First-principles data

crystal & symmetry & case & functional & volume [Å³/atom] & measured \\
\hline
BiS$_{2}$Sb$_{3}$Te$_{4}$ & Cm, #8 & - & PBE+D3(BJ) & 29.1 & - \\
GaIn$_{3}$SSe$_{3}$ & P3m1, #156 & -0.75% (0001) biaxial strain & PBE+D3(BJ) & 27.2 & - \\
BaCaMgO$_{8}$Sn$_{2}$Sr & P3m1, #156 & - & rigid-ion Morse (force field) & 15.5 & - \\
ScAlN2 & C2/m & - & DFT (LDA) & 9.5 & - \\
mu-Fe$_{7}$Nb$_{6}$ & R$\bar{3}$m, #166 & - & DFT-PBE & 14.0 & - \\
WNbAl10 & P312 & -1% uniaxial strain along [0001] & DFT-PBEsol & 15.5 & - \\
Ge$_{2}$Sr & P$\bar{3}$m1, #164 & - & DFT-PBEsol & 24.7 & volume 25.11 Å³/atom (diffraction) \\
Bi$_{2}$GaIn & P4/mmm, #123 & - & PW91 & 28.1 & - \\
Al$_{2}$AsP & R3m, #160 & +0.5% (0001) biaxial strain & GFN1-xTB (tight binding) & 21.6 & - \\
NiZr$_{2}$ & I4/mcm, #140 & -1.2% (001) biaxial strain & EAM (force field) & 17.6 & unstrained NiZr2 (I4/mcm): volume 18.32 Å³/atom (diffraction) \\
Ga6N5As & R32 & - & GFN1-xTB (tight binding) & 16.3 & - \\
Cu$_{2}$O$_{4}$Sn & I$\bar{4}$2m, #121 & - & DFT-PBEsol & 12.3 & - \\
BrClI$_{4}$K$_{2}$Sn & I4mm, #107 & - & DFT-PBE & 41.2 & - \\
Mo$_{3}$S$_{8}$Ta & P$\bar{6}$m2, #187 & - & PBE+D3(BJ) & 17.6 & - \\
AlCoCu & I4mm, #107 & - & MS2 & 11.5 & - \\
Bi3SbSeTe5 & Cm & - & PET-OMat-S+D3(BJ) (machine-learned potential) & 32.5 & - \\